Computed values

Task: estimate the r2SCAN result for SnPbSeTe [C2].
Answer: volume 31.9 Å³/atom

Task: estimate the vdW-DF result for La₂Ir₂ZnPd [C2/m].
Answer: volume 20.5 Å³/atom

Task: estimate the PBEsol result for pyrite-type palladium diselenide.
Answer: volume 19.4 Å³/atom
Experiment gives PdSe2 (Pbca) a volume of 21.20 Å³/atom (diffraction).

Task: estimate the HSE12s result for ScGaIn₆Al₂N₁₀ [C2].
Answer: volume 13.6 Å³/atom

Task: estimate the SevenNet-0 (machine-learned potential) result for ZrAgAl [P6̄m2] (remark: doubtful: it relaxed to a cell whose proportions differ from the given one's by over 8%).
Answer: volume 19.0 Å³/atom

Q: What does r²SCAN+SOC give for W4Mo5 [I4/mmm]?
A: The volume is 15.8 Å³/atom.

Q: What does r2SCAN give for Cd4STe3 [P-43m]?
A: The volume is 32.6 Å³/atom.

Task: estimate the HSE06 result for Ca₅Ir₃S₆O₆ [P6̄2m] (remark: doubtful).
Answer: volume 17.3 Å³/atom

Task: estimate the PET-OMAD-S (machine-learned potential) result for Pd₆BC [P312].
Answer: volume 12.8 Å³/atom

Task: estimate the PET-OMAD-S (machine-learned potential) result for TlCdInBr₆ [P312].
Answer: volume 33.7 Å³/atom

Q: What does PET-OMat-S (machine-learned potential) give for Ti₃CrRu₄ [P4/mmm]?
A: The volume is 14.3 Å³/atom.

Task: estimate the HISS result for Pd₈In [I4/mmm].
Answer: volume 15.3 Å³/atom

Task: estimate the rVV10 result for SrMgBiI [R-3m].
Answer: volume 37.5 Å³/atom

Q: What does PBEsol give for Cd₆ZnHgS₆Te₂ [P1]?
A: The volume is 26.3 Å³/atom.

Task: estimate the r2SCAN result for Sr₂Au₃Ga [Pmm2].
Answer: volume 25.2 Å³/atom

Task: estimate the HSE06 result for Li10ZnAgCu2 [C2].
Answer: volume 16.0 Å³/atom